Computed values

We ran DFT-PBEsol on CSi₃Sn₂ (No. 44) (-1.5% biaxial strain in the (100) plane) (remark: without LO-TO splitting) and found that its ω_max(Γ) is 524 cm^-1. We ran PBE0+SOC on LiInTe2 (P-3m1) (at 4 GPa) and found that its computed direct gap Eg,dir is 2.206 eV. Experiment gives LiInTe2 (tetragonal, I-42d) at ambient pressure a band gap of 1.5 eV (direct). When rutile germanium dioxide (No. 136) (-1% uniaxial strain along [110]) is calculated with r²SCAN+D3(BJ), the lowest zone-center optical phonon frequency (negative if imaginary) is 162.1 cm^-1, the one-third of the trace of the high-frequency dielectric tensor is 3.970 and the orientationally averaged refractive index in the long-wavelength limit is 1.992. Measurements on unstrained GeO2 (P42/mnm) find an electronic permittivity of 4.4 (along c). Measurements on unstrained GeO2 (tetragonal, rutile, P42/mnm) find a refractive index of 2.05. When C5Sb4 (R3c) is calculated with HSE06+D3(BJ), the computed VBM–CBM gap is 0.19 eV.